PBE+D3(BJ) run on TaS2 (tantalum disulfide) (R-3m), 2D form, number of layers: 5 finished: work function = 5.09 eV; vs lab value: TaS2 (P63/mmc): work function = 5.6 eV
LDA run on RhPtAl2 (P4/mmm), (110) surface, 11.0 Å film finished: work function = 4.86 eV
PBE run on PtTiSi2 (Pmn2_1), (0 1 0)-oriented surface, 11.3 Å slab finished: work function = 3.98 eV
PBE run on Fe2CoNi (I-4m2), (100) surface, 3.5 Å film finished: work function = 4.23 eV
r2SCAN run on PdBa2O3, slab model of the (100) surface, ≈10 Å thick, Ba → Pb substitution at the outermost Ba sites finished: work function = 4.10 eV
r2SCAN+rVV10 run on TiSi (titanium monosilicide) (Cmmm), (0 1 0)-oriented surface, 4.2 Å slab finished: work function = 3.69 eV
rev-vdW-DF2 run on HfTe2 (hafnium ditelluride) (P-3m1), 2D form, number of layers: 2 finished: work function = 4.93 eV
r2SCAN run on Cu5Ni (C2/m), (1 0 0)-oriented surface, 6.1 Å slab finished: work function = 4.88 eV
PBEsol run on Ti2GeSi3 (C2), (1 0 0)-oriented surface, 8.4 Å slab finished: work function = 4.27 eV
AM05 run on Ni2Fe (I4/mmm), (1 1 0)-oriented surface, 8.9 Å slab finished: work function = 4.38 eV
PBE run on PdScSb, slab model of the (110) surface, thickness: approx. 9 Å, indexing: ordered cell, substitution: Ta for outermost Sb finished: work function = 3.81 eV
PBEsol run on rock salt tin arsenide, (0 0 1)-oriented surface, 8.6 Å slab finished: work function = 4.35 eV
PBEsol run on CuBa2O3, slab model of the (001) surface, thickness: approx. 13 Å, indexing: ordered cell, substitution: Ca for outermost Ba finished: work function = 2.99 eV
PBEsol run on c-boron phosphide, (1 1 0)-oriented surface, 4.8 Å slab finished: work function = 5.87 eV
PBE run on MoSiC2 (R3m), (11-20)-oriented surface, 7.8 Å slab finished: work function = 4.57 eV
rev-vdW-DF2 run on WTaS4 (Cm), 2D form, number of layers: 3 finished: work function = 5.93 eV
PBEsol run on AlCuCo (F-43m), (1 1 0)-oriented surface, 3.9 Å slab finished: work function = 4.41 eV
PBEsol run on AlCuRu2 (Pmn2_1), (1 0 0)-oriented surface, 8.6 Å slab finished: work function = 4.92 eV
PBEsol run on Mo2N (dimolybdenum nitride) (R-3m), (11-20)-oriented surface, 5.8 Å slab finished: work function = 4.13 eV; vs lab value: Mo2N (phase not stated): work function = 5.33 eV
PBEsol run on NiSi, (001) film, about 11 Å thick finished: work function = 4.78 eV
LDA run on marcasite chromium diantimonide, (0 1 0)-oriented surface, 13.5 Å slab finished: work function = 4.72 eV
PBEsol run on D023 ZrAl3 (I4/mmm), (100) surface, 4.0 Å film finished: work function = 4.00 eV; vs lab value: ZrAl3 (phase not stated): work function = 3.31 eV (1400 K, approximate)
PBE run on RhAl (rhodium aluminide), slab model of the (110) surface, around 8 Å in thickness finished: work function = 4.81 eV
PBEsol run on Mn3Ge (P63/mmc), (0001) surface, 8.2 Å film finished: work function = 4.74 eV